First-principles data

crystal & symmetry & case & experimental value & method & remark & cell volume per atom [Å^3/atom] \\
\hline
ordered Mg0.5Hg0.25Zn0.25O & #123 & (100) biaxial strain, ε = +1.5% & - & MACE-MPA-0 (machine-learned potential) & - & 12 \\
Al2O6SnSr & #164 & - & - & MACE-MPA-0 (machine-learned potential) & - & 12 \\
LiPt7 & #225 & - & volume 14.41 Å³/atom (diffraction) & DFT (PBEsol) & - & 15 \\
MoSSe & #186 & uniaxial [1-100] strain of +0.8% & - & GFN1-xTB (tight binding) & doubtful: it relaxed to a cell whose proportions differ from the given one's by over 8% & 19 \\
KBiHf2O6 & P4/mmm & - & - & r2SCAN meta-GGA & - & 14 \\
CGe3Si4 & #215 & (001) biaxial strain, ε = -3% & - & r²SCAN+rVV10 & - & 17 \\
F6MgRbV & #74 & - & - & PBE+U & - & 16 \\
GeN8Si2Sn2Zr & #6 & uniaxial [001] strain of -3% & - & MACE-MPA-0 (machine-learned potential) & - & 14 \\
BiBrSn & #156 & - & - & PBE+D3(BJ) & - & 33 \\
NaCdSb & Pnma & - & - & r²SCAN+D3(BJ) & - & 26 \\
WC-type niobium nitride & #187 & - & volume 10.44 Å³/atom (diffraction) & DFT (PBEsol) & - & 11 \\
B2CoMn & #38 & - & - & PET-OMat-S (machine-learned potential) & - & 8 \\
Li2CuGaAs2 & R3m & at 10 GPa & - & vdW-DF-cx & - & 15 \\
NaCl-type sodium iodide & - & external pressure of 1 GPa & NaI (Fm-3m) at ambient pressure: volume 33.90 Å³/atom (diffraction) & PW91 & - & 33 \\
AlCoMoTi & #216 & - & - & PET-OMat-S (machine-learned potential) & - & 14 \\
cerussite (PbCO3) & Pnma & - & volume 13.54 Å³/atom (diffraction) & DFT (PBEsol) & - & 13 \\
HfNTi & #65 & uniaxial [001] strain of +1.2% & - & DFT (PBEsol) & - & 14 \\
ordered Sn2Ge0.5Si0.5O4 & #156 & - & - & DFT (PBEsol) & - & 16 \\
BGaPSb & #160 & - & - & PBE+D3(BJ) & - & 19 \\
B1 rubidium chloride & - & - & volume 35.60 Å³/atom (diffraction) & PBEsol+D3 & - & 35 \\
InB3N4 & Imm2 & at 3 GPa & - & r²SCAN+D3(BJ) & - & 11 \\
BiCuNi3Sn2 & #8 & uniaxial [001] strain of +1% & - & PET-OMat-S (machine-learned potential) & - & 18 \\
InN7Sc6 & #71 & - & - & PET-MAD-S 1.6 (machine-learned potential) & - & 11 \\
2H-silicon carbide & - & - & volume 10.34 Å³/atom (diffraction) & revPBE & - & 11 \\
N3Nb2Si & #164 & (0001) biaxial strain, ε = -2.4% & - & DFT (PBE) & - & 9 \\
ordered Ca0.5Sr0.5TaO3 & #123 & - & - & DFT (PBE) & - & 13 \\
WMnCo2P2 & Pmn21 & +3% biaxial strain in the (100) plane & - & DFT (PBEsol) & - & 12 \\
AlGa5P6 & #8 & - & - & PBE+D3 & - & 21 \\
AgLaO2 & #166 & - & - & DFT-LDA & - & 18 \\
SnSb2O6 & R3 & R3 order with 35% unlike pairs & - & r2SCAN meta-GGA & - & 16 \\
BaCPd2Se & #99 & - & - & DFT (PBEsol) & - & 19 \\
Se2TaTe2W & #187 & uniaxial [1-100] strain of -3% & - & optB88-vdW & - & 25 \\